Computed values

r²SCAN predicts that mercurous tungstate in C2/c, no. 15 has an E_form of -1.50 eV per atom. In the lab, Hg2WO4 (phase not stated) shows a formation enthalpy of -958 kJ/mol, or -1.42 eV/atom (298 K).

r2SCAN+rVV10 gives Tl2Ag2SnTe4 in C222 a magnetic moment per atom of 0.00 Bohr magnetons per atom.

r²SCAN gives TlAlO2 in Fd-3m a cell volume per atom of 16.0 A^3/atom. Measurements on TlAlO2 (R-3m) find a volume of 14.90 Å³/atom (diffraction).

r2SCAN+D4 predicts that L-antimony(III) oxyfluoride has a density of 5.30 g cm⁻³.

r2SCAN+rVV10 with independent particles and G0W0's gap gives NaAsTe2 in R-3m, no. 166 (remark: on G0W0's gap) a theoretical maximum solar cell efficiency for a film 500 nm thick of 23.9 % and an α at λ = 1064 nm of 0.00 per μm.

r²SCAN predicts that LuCo2B2 in I4/mmm has a cell volume per atom of 11.0 A^3/atom.

r²SCAN predicts that Be2PdS3 in Imm2 has a magnetic moment per atom of 0.00 Bohr magnetons per atom.

HSE gives NaCa2IO6 in R-3, no. 148 a calculated direct band gap of 5.29 eV.